| compound | space group | system | functional | result | experiment |
|---|---|---|---|---|---|
| trigonal B3PAsSb | P3m1, no. 156 | -2.25% equibiaxial strain in (0001), other strain components zero | PBEsol | theoretical lowest direct band-gap energy E_dir 1.775 eV | - |
| hexagonal H (hydrogen) | P63/mmc, no. 194 | pressure: 1 GPa | LDA | theoretical lowest direct band-gap energy E_dir 6.100 eV | H2 (solid, P63/mmc) at ambient pressure: optical gap 11.1 eV (solid hydrogen, absorption edge, approximate) |
| tetragonal B2NP | I-42d, no. 122 | [100] axis strained by +2%, remaining dimensions unchanged | HSE06 | theoretical lowest direct band-gap energy E_dir 3.191 eV | - |
| monoclinic ordered Cu2Sn0.5Si0.5S3 | Cm, no. 8 | -3.6% (001) biaxial strain | HSE06 | theoretical lowest direct band-gap energy E_dir 1.498 eV; strain energy Es 22.05 meV/atom; avg. in-plane stress (+ = tension) -5.312 GPa | unstrained Cu2Sn0.5Si0.5S3 (alloy, Cc): band gap 1.4 eV |
| monoclinic K3La3S3Te2Se | Cm, no. 8 | - | r2SCAN+SOC | theoretical lowest direct band-gap energy E_dir 2.469 eV | - |
| rhombohedral KBrCl2 | R-3m, no. 166 | at the lattice parameters of RbBrCl2 | PBEsol | theoretical lowest direct band-gap energy E_dir 2.563 eV | - |
| MgB2GeN4 | I-42m | +2.4% uniaxial strain along [100] | GW (G₀W₀@HSE06) | theoretical lowest direct band-gap energy E_dir 4.755 eV | - |
| tetragonal ordered In0.25Ga0.75P0.5Sb0.5 | P-4m2, no. 115 | -3% equibiaxial strain in (001), other strain components zero | r2SCANh | theoretical lowest direct band-gap energy E_dir 1.031 eV | - |
| triclinic Tl2SeSO5 | P1, no. 1 | - | DD-r2SCANH | theoretical lowest direct band-gap energy E_dir 5.911 eV | - |
| trigonal Hf2N2S | P-3m1, no. 164 | pressure: 2 GPa | HSE06 | theoretical lowest direct band-gap energy E_dir 3.039 eV | - |
| rhombohedral YCd2SbO6 | R3, no. 146 | under +0.75% shear between [0001] and [11-20] | LDA | theoretical lowest direct band-gap energy E_dir 1.811 eV | - |
| rhombohedral TeO3 (tellurium(VI) oxide) | R-3c, no. 167 | +0.8% (10-10) biaxial strain | HSE03 | theoretical lowest direct band-gap energy E_dir 2.578 eV | - |
| tetragonal Ge2Si | I41/amd, no. 141 | -1% (110) biaxial strain | PBEsol | theoretical lowest direct band-gap energy E_dir 0.370 eV | - |
| In2GaF5 | I4mm | - | GW (G₀W₀@r2SCAN) | theoretical lowest direct band-gap energy E_dir 4.979 eV | - |
| tetragonal CsAgTe | P4/nmm, no. 129 | - | HSE06 | theoretical lowest direct band-gap energy E_dir 1.771 eV | - |
| trigonal KScSSe | P3m1, no. 156 | - | DD-RSH-CAM | theoretical lowest direct band-gap energy E_dir 3.502 eV | - |
| orthorhombic ordered Cd0.25Hg0.5Zn0.25Te | Pmm2, no. 25 | - | HSE06 | theoretical lowest direct band-gap energy E_dir 0.768 eV; directionally averaged hole effective mass (harmonic mean) 0.134 m₀ | - |
| tetragonal BeS (beryllium monosulfide) | P42/mnm, no. 136 | +0.5% uniaxial strain parallel to [001] | DD-r2SCANH | theoretical lowest direct band-gap energy E_dir 5.582 eV | - |
| tetragonal CuIn5S4Se4 | P-42m, no. 111 | - | HSE06 | theoretical lowest direct band-gap energy E_dir 1.232 eV | - |
| rhombohedral ordered Mg0.2Hg0.8S0.8Se0.2 | R3m, no. 160 | - | HSE06 | theoretical lowest direct band-gap energy E_dir 0.763 eV | - |
| triclinic ordered Zn0.5Cd0.5SiP1.5As0.5 | P1, no. 1 | - | PBEsol | theoretical lowest direct band-gap energy E_dir 1.276 eV | - |
| orthorhombic magnesium silicon nitride | Pna21, no. 33 | +0.75% (100) biaxial strain | MS-PBEl | theoretical lowest direct band-gap energy E_dir 4.778 eV | MgSiN2 (Pna21): smallest direct gap 6.35 eV (film, optical transmittance) |
| rhombohedral HfSeH2 | R-3m, no. 166 | - | LDA (VWN) | theoretical lowest direct band-gap energy E_dir 0.713 eV | - |
| InAlO3 | R3m | - | WC | theoretical lowest direct band-gap energy E_dir 2.416 eV | - |
| tetragonal BeCN2 | I-4m2, no. 119 | +2% uniaxial strain parallel to [001] | HSE06 | theoretical lowest direct band-gap energy E_dir 5.251 eV | - |
| tetragonal Ag3H2F | I4/mmm, no. 139 | - | evGW0@r2SCAN | theoretical lowest direct band-gap energy E_dir 1.364 eV | - |
| monoclinic AlNbO4 (aluminum orthoniobate) | P2/c, no. 13 | -1% (100) biaxial strain | PBEsol | theoretical lowest direct band-gap energy E_dir 3.424 eV | - |
| monoclinic Na2Pb2S3 | C2/m, no. 12 | - | mTASK | theoretical lowest direct band-gap energy E_dir 3.052 eV | - |
| wurtzite gallium mononitride | P63mc, no. 186 | under +4.5% shear between [0001] and [1-100] | SCAN | theoretical lowest direct band-gap energy E_dir 2.261 eV | unstrained GaN (wurtzite, P63mc): band gap 3.4 eV (optical) |
| tetragonal ordered KNaSe0.5Te0.5 | P4mm, no. 99 | - | r2SCAN0 | theoretical lowest direct band-gap energy E_dir 3.757 eV | - |
| cubic Mg6NPAs2 | Fm-3m, no. 225 | - | WC | theoretical lowest direct band-gap energy E_dir 0.767 eV | - |
| BeZn4Se3Te2 | Imm2 | -1% uniaxial strain along [010] | RS-DDH | theoretical lowest direct band-gap energy E_dir 2.302 eV | - |